Within RPBE+U, a sheet of NiO₈Cl₂ is found to have a magnetic moment of 0.18 μB/atom.
Cu₃CSe (#38) was studied in PBE, where its density of states within about 0.2 eV of the Fermi level equals 0.496 states/eV per atom.
ZrV4N5 (Immm) was studied in revTPSS, where its density of states within about 0.2 eV of the Fermi level equals 0.681 states/eV per atom.
Within PBEsol, In₃PAs₂ (#186) is found to have a volume of 27.2 Å³/atom.
Nb₂Pb₄O₉ (#164) was studied in SCAN, where its calculated band gap equals 2.60 eV.
Within PBEsol, Mo₂VTiN₄ (#187) (under +2.25% shear between [112̄0] and [0001]) is found to have a density of states within about 0.4 eV of the Fermi level of 0.377 states/eV per atom, an energy relative to the unstrained cell of 3.089 meV/atom and a shear stress of 4.725 GPa.
Ta3VC4 (Pmmm) (on the lattice of Ta3NbC4) was studied in r2SCAN, where its mean distance to the nearest neighbour equals 2.214 Å and its mean distance from the V site to its 6 nearest neighbours equals 2.224 Å.
Hg3Ni3B4O12 (R3) was studied in PBE+U, where its formation energy equals -1.73 eV/atom.
MnP-type RhGe (+0.8% strain applied along the [100] axis) was studied in PET-OMAD-S (machine-learned potential), where its energy relative to the unstrained cell equals 0.416 meV/atom and its uniaxial stress, positive in tension equals 1.222 GPa.
ordered AlP₀.₂₅As₀.₇₅ (#8) (-2.25% (001) biaxial strain) was studied in MACE-MPA-0+D3(BJ) (machine-learned potential), where its energy relative to the unstrained cell equals 8.515 meV/atom and its mean in-plane stress, positive in tension equals -2.758 GPa.
Within MACE-MPA-0 (machine-learned potential), CrPdO₂ (#12) (+3% strain applied along the [010] axis) is found to have an energy relative to the unstrained cell of 5.686 meV/atom and a uniaxial stress, positive in tension of 5.106 GPa.
Al₂PtIr (#123) ((001) in-plane biaxial strain of +3%, no out-of-plane cell relaxation) was studied in PBEsol, where its calculated band gap equals 0.00 eV.
Within PBEsol, AsTe (#225) (-1% (001) biaxial strain) is found to have a volume of 24.6 Å³/atom.
In the lab, InNa (Fd-3m) shows a volume of 24.63 Å³/atom (diffraction). Within PBEsol, InNa (#59) is found to have a volume of 26.3 Å³/atom.
Within PBEsol, ordered Ga₀.₃₇₅Al₀.₆₂₅N (#156) (P3m1 configuration, 25% heteroatomic pairs) is found to have a density of 4.382 g/cm³, a mean distance to the nearest neighbour of 1.907 Å, a lattice constant a of 3.138 Å and a lattice constant c of 20.26 Å.
In₂GeSiO₇ (#8) (+2.4% (010) biaxial strain) was studied in PBE (remark: doubtful), where its hole mass (harmonic mean over directions) equals 2.721 m_e.